DFT-PBEsol predicts that Hg(In) (next to 1 As and 3 P) in monoclinic In₃Ga₂PAs₄ [Cm, #8] (sublattice concentration 1/9) has a lattice constant a of 7.196 Å, a lattice constant b of 4.156 Å, a lattice constant c of 17.14 Å, a mean distance from the doped site to its 4 nearest neighbours of 2.552 Å and a change in volume per atom of -0.562 %.
DFT-PBEsol predicts that tetragonal V₅B₂Pb [I4/mcm, #140] has a volume of 12.7 Å³ per atom.
rev-vdW-DF2 gives hexagonal WMoTe₄ [P-6m2, #187] a computed widest gap near the Fermi level of 0.741 eV and a computed gap between filled and empty levels of 0.741 eV.
DFT (LDA) gives a 2D sheet of rhombohedral SbAsI₆ [R3, #146] (1L) a computed band gap of 2.01 eV.
PW91 gives a (001)-oriented CrB-type CaSi surface (11.7 Å slab) (remark: doubtful) a density of states within about 0.2 eV of the Fermi level of 0.225 states/eV per atom.
DFT-r2SCAN gives cubic V₁₂CdHgGe₂ [Fm-3, #202] (remark: doubtful: it includes the strain energy of another functional's geometry) an energy of mixing from V6HgGe and V6CdGe in the Pm-3 structure of -2.329 meV/atom.
HSE06@PBE gives neutral V(Se) (site 5 of 6) in monoclinic Sb₄S₃Se₃ [Pm, #6] (calculated in a cell of 40 atoms) a computed widest gap near the Fermi level of 0.714 eV and a computed gap between filled and empty levels of 0.714 eV. In experiments on Sb4S3Se3 (alloy, Pnma), the band gap is 1.33 eV (nanostructure, optical absorption).
DFT-PBEsol gives Mo3InTe3 [P63/m] (remark: without LO-TO splitting) a highest zone-center phonon frequency of 272 cm⁻¹.